Computed values

Q: What does TPSS give for famatinite (Cu3SbS4)?
A: The calculated band-gap energy is 0.0 eV.
Experimentally, Cu3SbS4 (I-42m) has a band gap of 0.74 eV (famatinite, 298 K).

Q: What does GGA-PBEsol give for tetragonal ordered Zr0.5Ti0.5S2 [P-4m2, #115]?
A: The calculated band-gap energy is 0.2 eV.

Q: What does HSEsol give for rhombohedral GaScO3 [R32, #155] (on the lattice of InGaO3)?
A: The calculated band-gap energy is 5.1 eV.

Q: What does HSE give for a 2D sheet of Bi2MnTe4 (remark: doubtful: the step to a band edge, which was taken from another method's bands, may not hold here)?
A: The calculated band-gap energy is 1.5 eV.

Q: What does DFT-LDA give for orthorhombic AlB5N6 [Amm2, #38] (at 4.5 GPa)?
A: The calculated band-gap energy is 1.7 eV.

Q: What does LDA+U give for SnSrTi2O6 [P4/mmm]?
A: The calculated band-gap energy is 1.8 eV.

Q: What does SCAN give for rhombohedral In2Fe3 [R-3m, #166]?
A: The calculated band-gap energy is 0.0 eV.

Q: What does r²SCAN give for trigonal PdNa2C2 [P-3m1, #164] (at 2.5 GPa)?
A: The calculated band-gap energy is 1.0 eV.
Experimentally, PdNa2C2 (P-3m1) at ambient pressure has a smallest direct gap of 2.09 eV (powder, diffuse reflectance).

Q: What does GGA-PBEsol give for monoclinic MoHfCN [Pm, #6] (+1.5% biaxial strain in the (001) plane)?
A: The calculated band-gap energy is 0.0 eV.

Q: What does HSE06@PBE give for cubic MgCaGe [F-43m, #216]?
A: The calculated band-gap energy is 1.1 eV.

Task: estimate the HSE result for a 2D sheet of PbS (on the lattice of PbSe).
Answer: calculated band-gap energy 2.3 eV

Q: What does HSE06@PBE give for monoclinic HgCd2MgTe4 [Cm, #8]?
A: The calculated band-gap energy is 1.5 eV.

Q: What does PBEsol+D3 give for orthorhombic SiS2?
A: The calculated band-gap energy is 2.3 eV.

Task: estimate the GGA-PBE result for A15 V3Si [Pm-3n] (-2% biaxial strain in the (001) plane).
Answer: calculated band-gap energy 0.0 eV
When unstrained V3Si (Pm-3n) is measured, the band gap is 0 eV (a metal, no gap).

Q: What does GGA-PBEsol give for orthorhombic Sn2AgCo [Pmn2_1, #31]?
A: The calculated band-gap energy is 0.0 eV.

Q: What does HSE06@PBE give for InGa2N3 [Imm2]?
A: The calculated band-gap energy is 1.6 eV.

Q: What does PBE+D3(BJ) give for orthorhombic SnPb [F222, #22] (+1% biaxial strain in the (100) plane)?
A: The calculated band-gap energy is 0.0 eV.

Q: What does HSE06@PBE give for SnHfSi2O8 [Imm2]?
A: The calculated band-gap energy is 4.8 eV.

Task: estimate the r2SCAN+rVV10 result for monoclinic MoZrS4 [Cm, #8].
Answer: calculated band-gap energy 0.0 eV

Q: What does GGA-PBE give for WCuAl4 [Cmme]?
A: The calculated band-gap energy is 0.0 eV.

Task: estimate the GGA-PBEsol result for cubic CdKF3.
Answer: calculated band-gap energy 2.9 eV

Task: estimate the rev-vdW-DF2 result for cubic Laves phase Pt2Ca.
Answer: calculated band-gap energy 0.0 eV

Q: What does GGA-PBE give for L21 AlRu2Ta (at 15 GPa)?
A: The calculated band-gap energy is 0.0 eV.

Task: estimate the PBE0 result for trigonal MoWSe2Te2 [P3m1, #156] (+0.75% biaxial strain in the (0001) plane).
Answer: calculated band-gap energy 1.6 eV

Task: estimate the MS2 result for orthorhombic NiPtCoCu [Pmmm, #47].
Answer: calculated band-gap energy 0.0 eV

Task: estimate the GW (G0W0@PBEsol) result for orthorhombic TiZrSrBaO6 [Pmm2, #25].
Answer: calculated band-gap energy 4.1 eV

Task: estimate the rVV10 result for Re2STe3 [P3m1].
Answer: calculated band-gap energy 0.0 eV

Q: What does HSEsol give for cubic MgKH3 [Pm-3m, #221] (-0.75% biaxial strain in the (001) plane)?
A: The calculated band-gap energy is 3.5 eV.

Q: What does HSE06@PBE give for trigonal ordered MoS0.25Se1.75 [P3m1, #156] (-1% biaxial strain in the (0001) plane)?
A: The calculated band-gap energy is 1.1 eV.

Q: What does GGA-PBEsol give for cubic Co7Hf4Ge6 [Im-3m, #229] (at 2.5 GPa)?
A: The calculated band-gap energy is 0.0 eV.

Q: What does DFT-LDA give for Hf2TiO6 [I4/mmm] (at 8 GPa)?
A: The calculated band-gap energy is 1.4 eV.

Task: estimate the GGA-PBE result for trigonal HfRbCsF6 [P3m1, #156] (+3% uniaxial strain along [11-20]).
Answer: calculated band-gap energy 7.0 eV